Computed values

crystal, space group, method, theoretical smallest direct gap [eV], experiment
rocksalt AlN, -, GW (G₀W₀@LDA), 7.018, "AlN (F-43m): smallest direct gap 5.93 eV (film, spectroscopic ellipsometry)"
Al2AsPO8, I-4, DFT (PBE), 4.757, -